## Mn$_{2}$PtNi$_{5}$ (space group Pbam), gold dopant on a platinum site, 1 out of 4
PBEsol results
ΔE$_{sub}$: 0.72 eV

## Ti$_{3}$Mo$_{13}$ (space group Amm2), niobium dopant on a molybdenum site (site 6 of 7), 1 out of 26
SevenNet-l3i5 (machine-learned potential) results
ΔE$_{sub}$: -0.20 eV

## SrLa$_{2}$ (space group P$\bar{3}$m1)
r2SCAN results
average DOS within approximately ±0.2 eV of the Fermi level: 1.371 states/eV per atom
mean Fermi speed: 2.399 10⁵ m/s

## ordered ScP$_{0.5}$As$_{0.5}$ (space group R$\bar{3}$m), antimony dopant on a phosphorus site, 1 out of 13
r2SCAN results
ΔE$_{sub}$: 1.59 eV

## cesium hexachlorostannate (space group P$\bar{3}$m1), (10$\bar{1}$0) surface, thickness t = 6.2 Å
PET-MAD-S 1.6+D3(BJ) (machine-learned potential) results
γ$_{surf}$: 0.20 J m-2

## TaWS$_{4}$ (space group Pmmn)
PBEsol results
remark: doubtful: it includes the strain energy of another functional's geometry
E$_{form}$: -1.00 eV per atom

## Lu$_{4}$SnGeTe$_{2}$ (space group I$\bar{4}$)
PBEsol results
Γ-point frequency of the computational cell's topmost phonon branch: 203.2 cm-1

## ordered GaTe$_{0.5}$S$_{0.5}$, cadmium dopant on a gallium site (next to 1 Ga, 1 S and 2 Te) in a sheet, 1 out of 16
r2SCAN results
vacuum work function: 5.60 eV

## c-indium oxide, antimony dopant on an indium site (site 1 of 2), 1 out of 16
rVV10 results
remark: doubtful
calculated largest eigenvalue gap in the neighborhood of the Fermi level: 0.806 eV
lab value: undoped In2O3 (cubic bixbyite, Ia-3): band gap = 2.9 eV

## neptunium monotelluride (space group Pm$\bar{3}$m)
PBEsol results
a-axis lattice constant: 3.694 Å
ρ: 12.01 g/cm3
average nearest-neighbour interatomic distance: 3.199 Å
shortest interatomic distance: 3.199 Å

## MnCo$_{2}$Al, (110) thin film, thickness ≈ 10 Å, Zn substituted for the outermost Al
r2SCAN results
remark: doubtful
vacuum work function: 4.75 eV

## CaS$_{2}$O$_{6}$, sodium dopant on a calcium site in a sheet, 1 out of 4
MS1 results
remark: doubtful: it includes the strain energy of another functional's geometry
ΔE$_{sub}$: 5.43 eV

## Sn$_{2}$GeSiO$_{8}$ (space group C2)
PBEsol results
cell volume per atom: 15.8 Å³/atom

## TiNiAl$_{2}$ (space group Cmcm), (001) surface, thickness t = 9.4 Å
MACE-MPA-0 (machine-learned potential) results
γ$_{surf}$: 1.91 J m-2

## NiAs-type magnesium telluride (space group P6$_{3}$/mmc), (11$\bar{2}$0) surface, thickness t = 8.4 Å
PET-MAD-S 1.6 (machine-learned potential) results
γ$_{surf}$: 0.22 J m-2

## TiIrAu (space group C2/m), (100) surface, thickness t = 17.4 Å
PBEsol results
vacuum work function: 4.87 eV

## Ag$_{3}$Sn (space group I4/mmm), (100) surface, thickness t = 8.4 Å
HSE06 results
calculated bandgap: 0.00 eV
lab value: bulk Ag3Sn (Pmmn): band gap = 0 eV (a metal, no gap)

## TaPt$_{5}$ (space group C2/m), (010) surface, thickness t = 7.8 Å
mBEEF results
vacuum work function: 5.35 eV

## Sn2Si5C (space group Cm), (010) surface, 3.9 Å film
r2SCAN results
γ$_{surf}$: 0.90 J m-2

## Y$_{2}$Mo$_{2}$O$_{7}$ pyrochlore, indium dopant on a molybdenum site, 1 out of 8
r2SCAN results
average DOS within approximately ±0.4 eV of the Fermi level: 0.215 states/eV per atom
spin polarisation near the Fermi level: 99.98 %
total spin moment per cell: 13 μB
largest local spin magnetic moment μ$_{spin}$: 1.366 μB

## scheelite-type CaMoO4 (space group I41/a), Lu substituting for Ca, 25% Lu
PBEsol results
calculated largest eigenvalue gap in the neighborhood of the Fermi level: 3.124 eV
calculated ε(lowest unoccupied) − ε(highest occupied): 0.000 eV
lab value: undoped CaMoO4 (I41/a): band gap = 4.76 eV (single crystal, optical absorption edge)

## FeCo$_{5}$Ga$_{2}$ (space group I4/mmm), neutral iron-on-gallium antisite defect, 32-atom simulation cell, with respect to the elemental phases
SevenNet-l3i5 (machine-learned potential) results
defect formation energy: 0.22 eV

## Ag$_{2}$B$_{2}$SSe$_{3}$ (space group C2), (100) surface, thickness t = 4.5 Å
HSE06 results
E$_{vac}$ − E$_{VBM}$: 6.00 eV

## Fe2Ir (space group Cmcm)
PET-OMat-S (machine-learned potential) results
remark: not the ground state
Voigt–Reuss–Hill shear modulus: 123.4 GPa
Young's modulus (Voigt–Reuss–Hill average): 283.5 GPa
polycrystalline Poisson's ratio ν (Hill average): 0.149
polycrystalline P-wave velocity: 4.566 km/s
polycrystalline transverse sound velocity: 2.932 km/s
θ$_{D}$ from the mean sound velocity: 422.0 K